Computed values

When KSrVO4 in No. 19 is calculated with r2SCAN meta-GGA, the net magnetization is 0.0 μB per atom. When orthorhombic tridymite (SiO2) in No. 20 (-0.75% uniaxial strain along [100]) is calculated with WC, the strain-induced change in total energy is 0.146 meV/atom and the axial stress under uniaxial loading (tensile positive) is -0.454 GPa. We ran r2SCAN meta-GGA on NaMg4LaSb4 in No. 10 and found that its hole eff. mass (directional harmonic avg.) is 0.277 m₀. When InGa3As4 in P3m1 is calculated with HSE03, the calculated band gap is 0.6 eV. When In0.25Ga0.75As (alloy, F-43m) is measured, the band gap is 1.18 eV (film, strained on GaAs, optical measurement). When Zn2SSe in No. 156 is calculated with HSE06@PBE, the calculated band gap is 2.6 eV. When Na2CdGe in No. 216 is calculated with PBE+SOC, the density of states within about 0.2 eV of the Fermi energy is 0.123 states/eV per atom. We ran DFT (PBE) on Pb4Sb2O in I4/mmm and found that its volume per atom is 30 Å³/atom. We ran MACE-MPA-0 (machine-learned potential) on InGaAlN3 in Cm and found that its Debye temperature Θ_D from the average sound velocity is 557.6 K. When Li2CdSiO4 in No. 20 (+1.5% uniaxial strain along [001]) is calculated with DFT (PBE), the volume per atom is 12 Å³/atom. Experiment gives unstrained Li2CdSiO4 (Pnma) a volume of 11.11 Å³/atom (diffraction). When MnPd2Ni in No. 25 (+1.8% shear strain between [100] and [010]) is calculated with DFT (PBEsol), the net magnetization is 1.2 μB per atom. When CsCl-type ScAg is calculated with LAK, the calculated band gap is 0.0 eV. We ran DFT (PBE) on La2MnSiO6 in No. 2 (remark: not the ground state) and found that its formation energy per atom is -2.8 eV atom⁻¹. We ran DFT (PBE) on BaPt5 in No. 191 (-1.5% biaxial strain in the (0001) plane) and found that its volume per atom is 19 Å³/atom. We ran DFT (PBEsol) on TaVF in No. 8 (+3% biaxial strain in the (001) plane, other dimensions held) and found that its calculated band gap is 0.0 eV. We ran r2SCAN meta-GGA on La2YLuO6 in No. 6 (-1% uniaxial strain along [001]) and found that its calculated min. direct gap is 4.792 eV. When MnCoAl2 in No. 123 is calculated with DFT (PBE), the formation energy per atom is -0.4 eV atom⁻¹. We ran LAK on NaNbO3 in No. 38 and found that its calculated band gap is 2.6 eV. Measurements on NaNbO3 (Pbcm) find a band gap of 3.4 eV (approximate typical value). When Ca3CrN3 in No. 176 (at 5 GPa) is calculated with DFT-LDA, the calculated band gap is 0.0 eV. We ran DFT (PBE) on Mo6IrAu in Pm-3 (+3% biaxial strain in the (110) plane) and found that its volume per atom is 16 Å³/atom. We ran r2SCAN meta-GGA on Na4TiCrO6 in No. 15 and found that its largest atomic spin magnetic moment is 2.090 μ_B. When Eu4Zn3Si5 in No. 187 is calculated with PBE+U, the volume per atom is 23 Å³/atom. When SnGeSi2O8 in No. 6 (-0.75% biaxial strain in the (001) plane) is calculated with HSE06@PBE, the calculated band gap is 4.3 eV. We ran RPBE+D3 on Ba3O2Te in No. 139 and found that its calculated band gap is 1.4 eV. When BSbO4 in No. 181 is calculated with PBEsol+D3, the volume per atom is 15 Å³/atom. We ran PET-OMAD-S (machine-learned potential) on AuPdSn2 in No. 164 and found that its formation energy per atom is -0.4 eV atom⁻¹. When TiVO4 in No. 31 is calculated with revPBE, the net magnetization is 0.2 μB per atom. When BaAu2O4 in I41/a is calculated with r2SCAN meta-GGA (remark: doubtful), the hole eff. mass (directional harmonic avg.) is 1.984 m₀. We ran DFT (PBE) on MnTiP2 in No. 164 and found that its formation energy per atom is -0.8 eV atom⁻¹. When Mn3PtAu2Sb3 in No. 156 is calculated with DFT (PBE), the net magnetization is 1.5 μB per atom. When Ag5PdSn2 in No. 25 is calculated with vdW-DF, the calculated band gap is 0.0 eV. We ran DFT (PBEsol) on PdAuSn8 in No. 21 (+1.6% uniaxial strain along [010]) and found that its cell length a is 6.430 Å, its b lattice parameter is 11.69 Å, its c lattice constant is 6.463 Å, its theoretical density is 8.563 g/cm^3, its average nearest-neighbor distance is 2.797 Å and its d_min(Au–first shell) is 2.856 Å. When HfSi6C7 in No. 160 is calculated with SevenNet-0+D3(BJ) (machine-learned potential), the formation energy per atom is -0.3 eV atom⁻¹.